Compound & Space group & Case & Theory & Remark & Result & measured \\
\hline
ordered Ba$_{0.5}$Ca$_{0.5}$TiO$_{3}$ & Amm2, No. 38 & -3% biaxial strain in the (010) plane & r²SCAN & - & lattice constant a 7.584 Å; lattice constant b 5.673 Å; lattice constant c 5.448 Å; density 5.230 g/cm³; mean distance to the nearest neighbour 2.022 Å; shortest distance from Ca to its first shell of neighbours 2.483 Å & - \\
Zr2N2BrI & Pmm2 & - & HSE06+D3(BJ) & - & calculated band gap 2.36 eV & - \\
Ca$_{3}$Zn$_{3}$Hg & Imm2, No. 44 & - & r²SCAN & - & density 4.892 g/cm³; mean distance to the nearest neighbour 2.856 Å; lattice constant a 3.960 Å; lattice constant b 4.484 Å; lattice constant c 19.76 Å; mean distance from the Hg site to its 3 nearest neighbours 2.700 Å & - \\
Au$_{2}$InSn & Cm, No. 8 & - & BEEF-vdW & doubtful: it includes the strain energy of another functional's geometry & formation energy -0.06 eV per atom & - \\
Pd$_{2}$NiSb$_{4}$ & R$\bar{3}$m, No. 166 & - & HSE06 & - & density of states within about 0.2 eV of the Fermi level 0.430 states/eV per atom & - \\
C$_{12}$H$_{4}$I$_{4}$O$_{2}$S$_{4}$ & P$\bar{1}$, No. 2 & - & r²SCAN+rVV10 & - & volume 16.6 Å³ per atom & volume 17.76 Å³/atom (300 K, diffraction) \\
TaW2Rh & Fm-3m & - & PET-OMat-S (machine-learned potential) & - & formation energy 0.18 eV per atom & - \\
Fe & Fm-3m & +0.5% uniaxial strain along [111] & r²SCAN & doubtful & volume 12.3 Å³ per atom & unstrained Fe (Fm-3m): volume 11.58 Å³/atom (diffraction) \\
Zn4ScAlO7 & P63/mmc & - & LDA & doubtful: it includes the strain energy of another functional's geometry & formation energy -2.61 eV per atom & - \\
RuPtCuAl & F$\bar{4}$3m, No. 216 & - & WC & doubtful: the smearing may have much effect on the result & mean Fermi velocity 2.410 10⁵ m/s; largest spin moment on one atom 0.000 μB & - \\
1T-Nb$_{2}$CS$_{2}$ & - & - & LDA & - & volume 15.2 Å³ per atom & volume 15.82 Å³/atom (diffraction) \\
CsNa$_{2}$P & R3m, No. 160 & - & RPA@r²SCAN & - & formation energy -0.39 eV per atom & - \\
Ba$_{2}$RhZnSe$_{6}$ & Fm$\bar{3}$m, No. 225 & - & r²SCAN & - & calculated band gap 0.00 eV & - \\
Ru2As3P & Pm & +1.2% biaxial strain in the (001) plane & PET-OMAD-S (machine-learned potential) & - & energy relative to the unstrained cell 4.527 meV/atom; mean in-plane stress, positive in tension 3.728 GPa & - \\
V7Fe & I4/mmm & - & HSE06 & - & calculated band gap 0.00 eV & - \\
Li$_{8}$TeSe$_{3}$O$_{16}$ & P2, No. 3 & - & HSE06 & - & calculated band gap 4.28 eV & - \\